monoclinic Sr4MnCuO6 [No. 12] by DFT-r2SCAN -> density 5.339 g/cm³, mean distance to the nearest neighbour 2.113 Å, lattice constant a 5.299 Å, lattice constant b 12.61 Å, lattice constant c 5.298 Å, β of the conventional cell 96.98 °
orthorhombic Ru4Al3Si [No. 47] by DFT-r2SCAN -> density 8.208 g/cm³, mean distance to the nearest neighbour 2.525 Å, lattice constant a 2.966 Å, lattice constant b 4.190 Å, lattice constant c 8.357 Å, mean distance from the Si site to its 8 nearest neighbours 2.524 Å
TiFe4S4 [I4/m] by DFT-r2SCAN (remark: doubtful) -> density 4.731 g/cm³, mean distance to the nearest neighbour 2.374 Å, lattice constant a 9.075 Å, lattice constant c 3.405 Å, mean distance from Ti to its 5 nearest neighbours 2.515 Å, mean distance from Fe to its 5 nearest neighbours 2.448 Å
monoclinic Ta3NbGa2B2 [No. 8] by DFT-r2SCAN -> density 11.07 g/cm³, mean distance to the nearest neighbour 2.373 Å, lattice constant a 13.87 Å, lattice constant b 3.167 Å, lattice constant c 5.489 Å, β of the conventional cell 97.59 °
NaTaF6 [Fm-3m] by DFT-r2SCAN -> density 3.623 g/cm³, mean distance to the nearest neighbour 1.951 Å, lattice constant a 8.353 Å, mean distance from the Na site to its 6 nearest neighbours 2.271 Å; vs experiment: a = 8.28 Å (powder X-ray diffraction)
tetragonal MgTaSb [No. 129] by DFT-r2SCAN -> density 8.549 g/cm³, mean distance to the nearest neighbour 2.896 Å, lattice constant a 4.226 Å, lattice constant c 7.112 Å, mean distance from the Ta site to its 12 nearest neighbours 2.988 Å
ZrIrCoAl [F-43m] by DFT-r2SCAN -> density 10.15 g/cm³, mean distance to the nearest neighbour 2.697 Å, lattice constant a 6.228 Å, mean distance from the Zr site to its 8 nearest neighbours 2.697 Å
cubic Zn4S3O [No. 215] by DFT-r2SCAN -> density 4.470 g/cm³, mean distance to the nearest neighbour 2.145 Å, lattice constant a 5.178 Å, mean distance from S to its 4 nearest neighbours 2.317 Å, mean distance from O to its 4 nearest neighbours 2.041 Å
tetragonal CuZn2GaTe4 [No. 121] by DFT-r2SCAN -> density 5.754 g/cm³, mean distance to the nearest neighbour 2.603 Å, lattice constant a 6.074 Å, lattice constant c 12.12 Å, mean distance from the Zn site to its 4 nearest neighbours 2.644 Å
Ru2PdSi2 [P4/mbm] by DFT-r2SCAN -> density 9.117 g/cm³, mean distance to the nearest neighbour 2.472 Å, lattice constant a 6.842 Å, lattice constant c 2.838 Å, mean distance from the Ru site to its 13 nearest neighbours 2.707 Å
trigonal Sr3SSe2 [No. 164] by DFT-r2SCAN -> density 4.204 g/cm³, mean distance to the nearest neighbour 3.090 Å, lattice constant a 4.384 Å, lattice constant c 10.75 Å, mean distance from the Sr site to its 6 nearest neighbours 3.101 Å
monoclinic ordered AlP0.6As0.4 [No. 5] by DFT-r2SCAN -> density 2.925 g/cm³, mean distance to the nearest neighbour 2.390 Å, lattice constant a 12.42 Å, lattice constant b 5.557 Å, lattice constant c 8.784 Å, β of the conventional cell 135.0 °